Calculated properties

ZrO2, (100) film, about 9 Å thick
functional: PBE
length of lattice vector a: 3.621 Å
b: 5.283 Å
mean nearest-neighbor separation: 2.067 Å
thickness d from the bottommost to the topmost atom: 7.395 Å

AlGa₄As₅ in No. 82, (100) slab, 4.5 Å film
functional: PBEsol
mean nearest-neighbor separation: 2.472 Å
distance between the top and bottom atomic planes of the slab: 3.890 Å
min. internuclear distance: 2.426 Å

2H-WSSe, 2D slab, 4 layers
functional: PBE+D3(BJ)
remark: doubtful
electron affinity: 3.32 eV

MoNbTe₄ in No. 187, neutral tellurium vacancy (next to 3 Nb), 24-atom cell, from the pure elements
functional: rVV10
formation energy E_f: 1.79 eV

TiNbCN in P4/mmm
functional: PBE
D(E) averaged from about 0.4 eV below to about 0.4 eV above E_F: 0.388 states/eV per atom

Ga₃P₂As in No. 119, (100) slab, 3.9 Å film
functional: PBEsol
surface energy σ: 0.65 J/m²

PdAg₂H₂ in No. 139
functional: PBEsol
calculated energy gap: 0.00 eV

L10 FeNi
functional: PBEsol
length of lattice vector a: 2.466 Å
lattice constant c: 3.534 Å
crystal density: 8.849 g/cc
mean nearest-neighbor separation: 2.466 Å
min. internuclear distance: 2.466 Å
expt.: a = 2.533, c = 3.582 Å (diffraction); FeNi (tetrataenite, P4/mmm): density = 8.275 g/cm³ (calculated from cell)

Al₂HgS₄ in No. 141, bismuth-for-mercury substitution, 1 in 4
functional: PBE
length of lattice vector a: 7.412 Å
lattice constant c: 10.53 Å
mean dopant-site bond length (CN = 4): 2.663 Å
change in cell volume per atom: 2.956 %

AlScN₂ in No. 160, (112̄0) slab, 8.1 Å film
functional: LDA
calculated energy gap: 1.92 eV

CuCo₂ in No. 10
functional: r2SCAN+rVV10
D(E) averaged from about 0.2 eV below to about 0.2 eV above E_F: 0.659 states/eV per atom
spin polarization ratio near the Fermi energy: -59.61 %
maximum local spin moment: 1.954 Bohr magnetons

ZnMgO₂ in No. 160, (112̄0) slab, 6.5 Å film
functional: r2SCAN
VBM depth below vacuum: 5.86 eV